{"compound": "cubic perovskite BaZrO3", "system": "interstitial nickel atom (Ni_i)", "method": "r2SCAN, against HSE06's band edges", "donor transition level below the conduction band minimum [eV]": 0.72, "deepest defect energy level (above the VBM or below the CBM, whichever is closer) [eV]": 2.05}
{"compound": "Fe1 Te31 Zr32", "space_group": "Cm", "method": "r²SCAN", "calculated bandgap energy [eV]": 0.0}
{"compound": "ordered PbTe0.5S0.5", "space_group": "R-3m", "system": "(21-34) surface", "method": "r²SCAN", "specific surface energy [J/m2]": 0.2}
{"compound": "Al1 Ca3 N3", "space_group": "P21/c", "system": "(100) surface", "method": "r²SCAN", "VBM depth below vacuum [eV]": 2.2}
{"compound": "CoIn24As7Te24", "space_group": "P1", "method": "r2SCAN+rVV10", "remark": "the magnetic order is undecided", "magnetic moment per atom [μ_B/atom]": 0.0}
{"compound": "Ga1 O6 Sc3", "space_group": "Ia-3", "method": "r²SCAN", "mean surface energy of the equilibrium morphology [J/m2]": 1.035, "Wulff area ratio A_{hkl}/A_total for the dominant form [%]": 100, "flatness of the equilibrium crystal habit": 1, "elongation of the equilibrium crystal shape": 1, "Wulff shape sphericity Ψ": 0.85, "ΔEf (5 nm particle) [eV atom⁻¹]": -3.265}
{"compound": "clinokurchatovite (CaMgB2O5)", "method": "r²SCAN", "volume [A^3/atom]": 10, "measured": "volume 10.21 Å³/atom (diffraction)"}
{"compound": "Ga1 Ge1 Sm2", "space_group": "P21/m", "system": "(10-1) surface", "method": "RPBE", "DFT-RPBE adsorption energy Ead of molecularly adsorbed CO2 [eV]": -1.62}
{"compound": "Co5 Fe4 Ge1", "space_group": "C2/m", "system": "(101) surface", "method": "r²SCAN", "electron work function [eV]": 4.8}
{"compound": "AgNbO3", "space_group": "C2/m", "method": "r²SCAN", "volume [A^3/atom]": 16, "measured": "AgNbO3 (Pbcm): volume 12.15 Å³/atom (292 K, diffraction)"}
{"compound": "Ag16CdZn7Si8Se32", "space_group": "I-4", "method": "r2SCANh", "magnetic moment per atom [μ_B/atom]": 0.0}
{"compound": "N1 Zr6", "space_group": "P-3m1", "system": "(11-22) surface", "method": "r²SCAN", "specific surface energy [J/m2]": 1.9}